First-principles data

Formula; Space group; Functional; Remark; E_form [eV atom⁻¹]; experimental value
Al2NiY; #63; PET-OMATPES (a learned potential that was trained on r²SCAN), at its own relaxed structure and not DFT's; -; -0.68; -
manganese thiophosphate; #12; PBE0; -; -0.71; -
bismuth copper selenium oxide; #129; r²SCAN, corrected for spin-orbit coupling; -; -0.62; -
tantalum(III) chloride; #12; r2SCAN; -; -1.43; TaCl3 (phase not stated): formation enthalpy -130.5 kcal/mol (298 K)
Rh2O3; R-3c; PET-OMATPES (a learned potential that was trained on r²SCAN), at its own relaxed structure and not DFT's; -; -0.86; Rh2O3 (phase not stated): formation enthalpy -0.7939 eV/atom (298 K)
trinickel tellurate; #146; revPBE+D3; D3 may have made this false; -0.74; formation enthalpy -1265 kJ/mol (powder, 298 K, transpiration vapour pressure)
La3Si2; #127; vdW-DF2; -; -0.53; -
Ru2VGe; Fm-3m; r2SCAN; -; -0.42; -
B1 magnesium monoxide; -; r²SCANh; -; -2.99; formation enthalpy -601.7 kJ/mol, or -3.118 eV/atom (298 K, Kubaschewski thermochemical tables)
full-Heusler InHfPd2; -; BEEF-vdW; -; -0.64; -
zircon-type yttrium(III) phosphate; -; r²SCAN0; -; -3.38; -
V5Si3; I4/mcm; AM05; -; -0.68; formation enthalpy -395 kJ/mol